## Cd₄S₃Te (Cm, monoclinic), (010) surface plane, 4.2-Å-thick slab
HISS+SOC results
theoretical band gap: 3.5 eV

## Y₂CI₂ (P3̄m1, trigonal), two-dimensional crystal, 2-layer slab
MS1 results
theoretical band gap: 0.8 eV

## InGaS₂ (P2₁/m, monoclinic), (100) surface plane, 12.7-Å-thick slab
hybrid DFT (HSE06) results
theoretical band gap: 1.7 eV

## TiNb, (110) surface slab, approx. thickness 10 Å, Ga instead of the outermost Nb
hybrid DFT (HSE06) results
theoretical band gap: 0.0 eV

## 3R-MoTe₂
SG4 results
theoretical band gap: 0.8 eV
measured: MoTe2 (2H (alpha), P63/mmc): band gap 0.96 eV (77 K, scanning tunneling spectroscopy)

## AgAu₃Hg₄S₄ (P1̄, triclinic)
r²SCANh results
theoretical band gap: 1.2 eV

## CaNbB₄ (P6/mmm, hexagonal)
HSE12s results
theoretical band gap: 0.0 eV

## HfTa₃SiGe (C2, monoclinic)
SCAN results
theoretical band gap: 0.0 eV

## SrAu₃Sn₂ (C2/m, monoclinic), (110) surface plane, 9.2-Å-thick slab
DFT (r2SCAN) results
theoretical band gap: 0.0 eV

## TiNb3C2N2 (I4/mmm), (100) surface, 10.9 Å film
HISS results
theoretical band gap: 0.0 eV

## LaPdCuGa (R3m), (11-20) surface, 4.3 Å film
HSE12s results
theoretical band gap: 0.0 eV

## MnFe₂Ni (R3̄m, rhombohedral), (112̄0) surface plane, 4.9-Å-thick slab
DFT (r2SCAN) results
theoretical band gap: 0.0 eV

## Ca₂CdAs₂ (Cmc2₁, orthorhombic)
HSEsol results
theoretical band gap: 1.5 eV
measured: band gap 1.0 eV (UV/vis absorption)

## GeTe (R-3m), sheet, 3 layers
r²SCAN+rVV10 results
remark: doubtful: the gap is so narrow that the bands may be crossed or inverted
theoretical band gap: 0.1 eV
measured: bulk GeTe (amorphous): optical gap 0.7 eV (298 K, Tauc extrapolation, optical absorption)

## Ta5Mo3 (C2/m)
hybrid DFT (HSE06) results
theoretical band gap: 0.0 eV

## La₂CuO₄ (Cmce, orthorhombic)
hybrid DFT (HSE06) results
theoretical band gap: 0.0 eV